| Formula | Space group | Case | Functional | Remark | Result | observed |
|---|---|---|---|---|---|---|
| trigonal Co₂AlSi₂ | P3̄m1 | -0.75% equibiaxial strain in (101̄0) | PET-OMat-S (machine-learned potential) | - | energy relative to the unstrained cell 1.711 meV/atom; mean in-plane stress, positive in tension -2.902 GPa | - |
| orthorhombic Ta₂PtPd | Cmmm | - | r2SCAN+rVV10 | - | volume 16 Å³ per atom | - |
| monoclinic Li₂SiSe₃ | Cc | - | r2SCAN+D3(BJ)-ATM | - | calculated band gap 3.1 eV | - |
| monoclinic ordered CuBS₀.₅TeSe₀.₅ | C2 | - | r²SCAN | - | mean distance from Se to its 2 nearest neighbours 2.115 Å; mean distance from Te to its 2 nearest neighbours 2.282 Å | - |
| MoO3-II | P21/m | +4.5% biaxial strain in the (001) plane | r2SCAN+rVV10 | - | calculated smallest direct gap 3.468 eV | MoO3 (orthorhombic alpha-MoO3, Pnma): smallest direct gap = 3.2 eV (nanostructure, diffuse reflectance spectroscopy) |
| orthorhombic tridymite (SiO2) | C2221 | +0.5% biaxial strain in the (001) plane | HSE06 | - | longest distance from O to its first shell of neighbours 1.610 Å | - |
| WSTe | R3m | +2% biaxial strain in the (0001) plane | BEEF-vdW | - | energy relative to the unstrained cell 10.20 meV/atom; mean in-plane stress, positive in tension 3.479 GPa | - |
| Mg4Zn2S4TeSe | Cm | +4.5% shear strain between [001] and [010] | r²SCAN | - | lowest optical phonon at the zone centre (negative if imaginary) 62.92 cm⁻¹ | - |
| tetragonal ordered CuIn₀.₅Al₀.₅S₂ | I4̄2m | - | r²SCAN | doubtful | lattice thermal conductivity along the c axis at 300 K 6.958 W/(m K) | - |
| rhombohedral CdPtF₆ | R3̄ | - | r2SCAN+rVV10 | - | formation energy -1.9 eV per atom | - |
| tetragonal ScTaAu₈ | P4/m | - | PET-MAD-S 1.6 (machine-learned potential) | - | transverse speed of sound in a polycrystal 1.428 km/s; elastic Debye temperature 184.6 K | - |
| tetragonal PdNiGe | P4/nmm | - | PBEsol | - | density of states within about 0.2 eV of the Fermi level 0.166 states/eV per atom; Drude plasma energy (mean over directions) 3.336 eV; Drude plasma energy (in the basal plane) 3.391 eV; Drude plasma energy (along c) 3.223 eV; resistivity times mean free path, ρλ (mean over directions) 27.66 10⁻¹⁶ Ω m²; resistivity times mean free path, ρλ (in the basal plane) 25.88 10⁻¹⁶ Ω m² | - |
| tetragonal AgCuBi | I4mm | at the lattice parameters of AgCuIn | PBEsol | - | density of states within about 0.2 eV of the Fermi level 0.322 states/eV per atom; mean Fermi velocity 9.997 10⁵ m/s | - |
| monoclinic La₃SbBiAs | C2/c | 1.5 GPa | r²SCAN | - | lowest optical phonon at the zone centre (negative if imaginary) 66.10 cm⁻¹ | - |
| triclinic ordered KInSi₀.₅Ge₁.₅O₆ | P1 | - | r2SCAN+D3(BJ) | - | calculated band gap 3.5 eV | - |
| orthorhombic VMoPt₄ | Pmmm | - | PET-MAD-S 1.6 (machine-learned potential) | without LO-TO splitting | highest zone-center phonon frequency 229 cm⁻¹ | - |
| tetragonal magnesium germanium nitride | I4̄2d | -2.4% equibiaxial strain in (110) | r²SCAN | - | strain normal to the (110) plane 1.910 % | - |
| hexagonal Ni₃Sn | P6₃/mmc | +0.8% equibiaxial strain in (0001) | PBEsol | without LO-TO splitting | highest zone-center phonon frequency 275 cm⁻¹ | - |
| Au2NiSn | P4/mmm | - | HSE06 | doubtful: it includes the strain energy of another functional's geometry | formation energy 0.0 eV per atom | - |
| Sc3Sb2Se | Immm | -2.4% uniaxial strain along [100] | PET-OMAD-S (machine-learned potential) | - | volume 23 Å³ per atom | - |
| orthorhombic TaV₂Mn | Immm | - | HISS | - | volume 14 Å³ per atom | - |
| trigonal AlB₃P₂As₂ | P3m1 | -2% equibiaxial strain in (0001) | r²SCAN | without LO-TO splitting | highest zone-center phonon frequency 747 cm⁻¹ | - |
| tetragonal Cu₂CrS₄ | P4̄2m | - | rVV10 | - | volume 20 Å³ per atom | - |
| monoclinic La₂Rh₂Ag | P2/m | - | PBEsol+DMFT | - | largest lasting moment of a d shell in the paramagnet 0.052 μB; largest instantaneous moment of a d shell 1.180 μB; mass enhancement of the quasiparticles 1.057 | - |
| cubic Ca₂NiSbO₆ | Fm3̄m | - | HSE06 | - | volume 11 Å³ per atom | - |
| tetragonal LuInN₂ | I4₁/amd | - | r²SCAN | without LO-TO splitting | highest zone-center phonon frequency 512 cm⁻¹ | - |
| rhombohedral BaBi₂B₂O₇ | R32 | - | PBEsol | without LO-TO splitting | highest zone-center phonon frequency 901 cm⁻¹ | - |
| tetragonal silicon carbide | P4₂/mnm | - | HSE06 | - | calculated band gap 3.0 eV | SiC (4H, P63mc): band gap = 3.23 eV (approximate) |
| orthorhombic Mo₄Ir₃Pt | Cmm2 | - | PET-OMat-S (machine-learned potential) | - | volume 15 Å³ per atom | - |
| orthorhombic Fr₂LuAgI₃Br₃ | Fmm2 | - | r²SCAN | doubtful: the cell and its end members may not have kept one structure | energy of mixing from Fr2LuAgBr6 and Fr2LuAgI6 in the Fm-3m structure 7.577 meV/atom | - |
| trigonal NbReSeTe₃ | P3m1 | - | MS2 | doubtful: a missing or small moment may come from starting with too little spin, or none | net magnetic moment 0.0 μB per atom | - |
| monoclinic CsGaS₂ | C2 | at the lattice parameters of CsGaSe₂ | DD-PBE0 | - | calculated band gap 5.1 eV | - |